First-principles data

## W3MoSe4Te4 in Pm, -1.2% uniaxial strain along [100]
DFT-LDA results
calculated band gap: 0.87 eV

## trigonal LaLuY2O6 in P3m1, trigonal, -2.25% biaxial strain in the (0001) plane
LAK results
calculated band gap: 4.47 eV

## tetragonal Ca2ZrSnO6 in P4/mmm, tetragonal, on the lattice of Pb2ZrSnO6
PBE0@PBE results
calculated band gap: 4.40 eV

## orthorhombic ZrPtSi in Pnma, orthorhombic, +1.5% biaxial strain in the (001) plane
PBE0+D3(BJ)-ATM results
calculated band gap: 0.00 eV

## SnCuO2, sheet
WC results
calculated band gap: 0.00 eV

## cubic Cs4SeS4 in P-43m, cubic
GGA-PBEsol results
calculated band gap: 1.47 eV

## cubic As2Os2O7 in Fd-3m, cubic
HSE06 hybrid DFT results
calculated band gap: 0.26 eV

## calcite CaCO3
HSE06@PBE results
calculated band gap: 7.22 eV

## cubic perovskite KMgF3, -1% biaxial strain in the (110) plane
MS2 results
calculated band gap: 7.57 eV

## Hf2Ge in I4/mcm, +2% biaxial strain in the (001) plane
RPBE results
calculated band gap: 0.00 eV
observed: unstrained Hf2Ge (I4/mcm): band gap = 0 eV (metallic, no gap)

## trigonal ordered MoSe1.5Te0.5 in P3m1, trigonal, -2.4% uniaxial strain along [11-20]
r2SCAN meta-GGA results
calculated band gap: 0.70 eV
observed: MoSe1.5Te0.5 (alloy, P63/mmc): optical gap = 1.42 eV (1 layer, photoluminescence peak)

## rhombohedral BiSbSe2Te in R3m, rhombohedral, +1.5% biaxial strain in the (0001) plane
PBE+D3(BJ) results
calculated band gap: 0.31 eV
observed: unstrained BiSbSe2Te (alloy, R-3m): band gap = 0.16 eV (300 K, onset of infrared transmittance)

## orthorhombic ZnSO4 in Pnma, orthorhombic
mBJ results
calculated band gap: 6.58 eV

## orthorhombic InGa2N3 in Imm2, orthorhombic
GW (G₀W₀@PBEsol) results
calculated band gap: 1.23 eV

## Co2PtSi6 in P-3m1
MS2 results
calculated band gap: 0.00 eV

## trigonal ordered Hg0.5Zn0.5S in P3m1, trigonal, +6.75% shear strain between [1-100] and [11-20]
HSE06@PBE results
calculated band gap: 1.15 eV

## monoclinic ordered SrHf0.5Zr0.5N2 in C2/m, monoclinic, +3% uniaxial strain along [100]
GGA-PBEsol results
remark: doubtful: the gap is so narrow that the bands may be crossed or inverted
calculated band gap: 0.09 eV

## alpha-Si3N4, +2.4% biaxial strain in the (0001) plane, other dimensions held
GFN1-xTB (tight binding) results
calculated band gap: 4.44 eV
observed: unstrained Si3N4 (P31c): optical gap = 5.6 eV (powder, diffuse reflectance edge)

## monoclinic ordered Sc0.5In0.125Al0.25Ga0.125N in P2/m, monoclinic
DFT-LDA results
calculated band gap: 0.73 eV

## orthorhombic ordered Ta0.4Nb0.6C in Immm, orthorhombic, on the lattice of Ta2Nb3N5
PW91 results
calculated band gap: 0.00 eV

## cubic Cs3Sb in Fm-3m, -2.4% uniaxial strain along [110]
HSE06@PBE results
calculated band gap: 1.43 eV
observed: unstrained Cs3Sb (DO3, Fm-3m): band gap = 1.6 eV

## trigonal Tl9Sb2AsS9 in P3m1, trigonal
GLLB-SC results
calculated band gap: 2.84 eV

## rhombohedral ordered Ge0.5Si0.5C in R3m, rhombohedral
HSE06@PBE results
calculated band gap: 2.00 eV

## rhombohedral GeGa2S4 in R-3m, rhombohedral
rev-vdW-DF2 results
calculated band gap: 0.00 eV

## zinc blende GaBi, -3% biaxial strain in the (110) plane, other dimensions held
RPBE results
calculated band gap: 0.00 eV

## cubic Ge3N4 in I-43d, cubic
HSE06@PBE results
calculated band gap: 2.96 eV

## orthorhombic AgAl in Pmmn, orthorhombic, +1.2% biaxial strain in the (010) plane
RPBE results
calculated band gap: 0.00 eV

## hexagonal diamond Si, -0.5% uniaxial strain along [1-100]
GW (G₀W₀@PBE) results
calculated band gap: 0.87 eV
observed: unstrained Si (4-layer polytype, P63/mmc): band gap = 1.2 eV (optical transmission)

## tetragonal Y2PtZn in P4/mmm, tetragonal, -0.5% biaxial strain in the (001) plane
GGA-PBE results
calculated band gap: 0.00 eV

## GeSi3O8 in Immm
PBE0 results
calculated band gap: 6.72 eV

## monoclinic Pb2LaTaO6 in C2/m, monoclinic
GW (G₀W₀@PBE) results
calculated band gap: 2.45 eV

## NbMo2CN2 in P3m1
DFT-LDA results
calculated band gap: 0.00 eV